Calculated properties

PET-OMat-S (machine-learned potential) predicts that WMo2 in #69 (-2% strain applied along the [001] axis) has a mean atomic volume of 15.8 Å^3/atom.

r2SCAN gives TiW2NbC4 in #25 a mean atomic volume of 10.8 Å^3/atom.

GFN1-xTB (tight binding) predicts that ordered Ge0.4Si0.6 in #8 (external pressure of 2 GPa) has a mean atomic volume of 22.4 Å^3/atom.

r2SCAN+D3(BJ)-ATM predicts that trigonal Te in P3121 (+2.4% biaxial strain in the (0001) plane) has a mean atomic volume of 35.9 Å^3/atom. As measured, unstrained Te (P3121) has a volume of 33.94 Å³/atom (diffraction).